crystal; symmetry; functional; result; lab value
SnBaS2; P21/c, #14; r²SCAN+D3; average volume per atom 29 Å³ per atom; volume = 28.57 Å³/atom (diffraction)
BaSn5; P6/mmm; HSE06+D3; Debye temperature θD 204 K; Debye temperature = 182.5 K (hexagonal, AlB2-derived variant, single crystal, calorimetric, relaxation heat capacity)
pyrite-type MnSe2; Pa-3, #205; r²SCAN+rVV10; computed band gap 0.7 eV; -
rock-salt LaS; Fm-3m, #225; optB88-vdW; bulk elastic modulus 84 GPa; bulk modulus = 89 GPa